Calculated properties

Hg<sub>2</sub>Ca<sub>2</sub>AsSb in P4mm
functional: PET-OMAD-S (machine-learned potential)
volume: 29.7 Å³ per atom

Al<sub>5</sub>P<sub>3</sub>Sb<sub>2</sub> in R3m
functional: PET-OMat-S (machine-learned potential)
remark: without LO-TO splitting
top optical phonon: 425 cm⁻¹

Mg<sub>3</sub>CdF<sub>8</sub> in Pm-3m
functional: PET-MAD-S 1.6 (machine-learned potential)
energy of formation: -3.37 eV per atom

AlSb (aluminum antimonide) in Cmcm
functional: WC
density of states within about 0.2 eV of the Fermi level: 0.334 states/eV per atom
mean Fermi velocity: 8.466 10⁵ m/s

TiCoAgAl in P4mm
functional: EAM (force field)
remark: doubtful: it relaxed to a cell whose proportions differ from the given one's by over 8%
elastic constant C44: 48.32 GPa
Poisson's ratio (Hill average): 0.345
longitudinal speed of sound in a polycrystal: 4.973 km/s
transverse speed of sound in a polycrystal: 2.416 km/s
elastic Debye temperature: 322.5 K

Ga<sub>2</sub>In<sub>3</sub>BN<sub>6</sub> in Amm2
functional: PET-OMAD-S (machine-learned potential)
lowest optical phonon at the zone centre (negative if imaginary): -696.1 cm⁻¹

SnGe in Imm2, (010) plane strained biaxially by +2%, remaining dimensions unchanged
functional: GFN1-xTB (tight binding)
energy relative to the unstrained cell: 9.547 meV/atom
mean in-plane stress, positive in tension: 2.530 GPa

SrCu<sub>2</sub>As<sub>2</sub> in I4/mmm
functional: DFT (PBEsol)
density: 6.546 g/cm³
mean distance to the nearest neighbour: 2.608 Å
lattice constant a: 4.142 Å
lattice constant c: 10.78 Å
mean distance from the Cu site to its 4 nearest neighbours: 2.450 Å
expt.: a = 4.272, c = 10.2 Å (ThCr2Si2-type tetragonal, 300 K, powder XRD)

InGa<sub>3</sub>P<sub>4</sub> in R3m, ε<sub>biax</sub> = +3% in the (0001) plane
functional: DFT (PBEsol)
strain normal to the (0001) plane: -1.390 %

GeSi7 in P3m1
functional: WC
energy of formation: 0.02 eV per atom

HgZnS<sub>2</sub> in P3m1
functional: DFT (LDA)
mean electron mass: 0.06 electron masses

KBiHf<sub>2</sub>O<sub>6</sub> in Amm2, relaxed from orthorhombic Amm2
functional: MACE-MPA-0 (machine-learned potential)
volume: 14.5 Å³ per atom

Li2BrCl in Imma
functional: revPBE+D3(BJ)
remark: doubtful: it includes the strain energy of another functional's geometry
energy relative to the P4/mmm order: -2.945 meV/atom

ZrMn<sub>2</sub> Laves phase, +1.5% uniaxial deformation along [11-20]
functional: DFT (r2SCAN)
remark: doubtful
net moment: 0.58 μB per atom

In<sub>2</sub>GaAlN<sub>4</sub> in Pc, ε<sub>biax</sub> = +0.8% in the (001) plane
functional: PET-OMat-S+D3(BJ) (machine-learned potential)
volume: 13.3 Å³ per atom

KEuCr4As4 in P4/mmm
functional: PBE+U
net moment: 0.28 μB per atom

Al<sub>2</sub>PAs in P3m1, using the Ga<sub>2</sub>PAs cell parameters
functional: hybrid DFT (HSE06)
calculated band gap: 2.45 eV

Ir2AlSi2 in P-3m1
functional: MACE-MPA-0 (machine-learned potential)
volume: 15.1 Å³ per atom

TiSiO4 in Cmmm, -1% biaxial strain in the (001) plane
functional: rigid-ion Morse (force field)
remark: without LO-TO splitting
top optical phonon: 972 cm⁻¹

t-zirconia, ε<sub>biax</sub> = -2% in the (110) plane
functional: PET-OMAD-S (machine-learned potential)
energy relative to the unstrained cell: 11.68 meV/atom
mean in-plane stress, positive in tension: -8.924 GPa

B2 LaAg
functional: DFT (PBEsol)
remark: without LO-TO splitting
top optical phonon: 103 cm⁻¹

CdSiAsCl in P3m1, using the CdSiPCl cell parameters
functional: DFT (LDA)
density of states within about 0.2 eV of the Fermi level: 0.309 states/eV per atom

MgBi<sub>2</sub> in P6/mmm
functional: DFT (r2SCAN)
remark: doubtful
density of states within about 0.2 eV of the Fermi level: 0.550 states/eV per atom
mean Fermi velocity: 9.423 10⁵ m/s

α-scandium, (10-10) plane strained biaxially by +2.25%, remaining dimensions unchanged
functional: DFT (PBEsol)
calculated band gap: 0.00 eV
expt.: unstrained Sc (P63/mmc): band gap 0 eV (a metal, no gap)